Simulation summary

Q: What does HSE06 hybrid DFT give for InLa6Sn3 (#25) (remark: doubtful: it relaxed to a cell whose proportions differ from the given one's by over 8%)?
A: The V/N is 33 Å³/atom.

Q: What does r2SCAN meta-GGA give for MgSO4 (magnesium sulphate) (#63) (under 2.5 GPa)?
A: The Debye temperature from elastic wave velocities is 672.7 K.

Task: estimate the r2SCAN meta-GGA result for GeSi2 (#164) (under 0.5 GPa).
Answer: lattice parameter a 3.889 angstrom, lattice constant c 9.515 angstrom, mass density 3.433 g/cm3, mean NN distance 2.365 angstrom, shortest center-to-vertex distance in the Ge coordination polyhedron 2.387 angstrom and distance from Ge to its farthest first-shell neighbor 2.401 angstrom

Q: What does DFT (PBEsol) give for CdIn2GeN4 (I-42m)?
A: The Hill-averaged shear modulus GH is 60.83 GPa, the VRH Young's modulus is 160.2 GPa, the elastic stiffness c11 is 202.1 GPa, the elastic stiffness c12 is 119.8 GPa, the elastic stiffness c13 is 124.2 GPa and the elastic stiffness c33 is 175.7 GPa.

Q: What does HSEsol give for AlNbW (#74)?
A: The V/N is 16 Å³/atom.

Q: What does r2SCANh give for beta-cristobalite silicon dioxide (#122)?
A: The calculated Eg (direct) is 7.432 eV.
In experiments on SiO2 (P42/mnm), the optical gap is 8.75 eV (single crystal, 290 K, optical absorption threshold).

Task: estimate the r2SCAN meta-GGA result for Mg2O7SrTi2 (#44) (remark: without LO-TO splitting).
Answer: highest optical phonon frequency at Γ 781 cm^-1

Q: What does DFT-LDA give for AgAs2Ga3Se2 (#115) (under biaxial strain of +1.2% in the (110) plane)?
A: The strain energy is 1.696 meV/atom and the mean in-plane normal stress in the tension-positive convention is 1.003 GPa.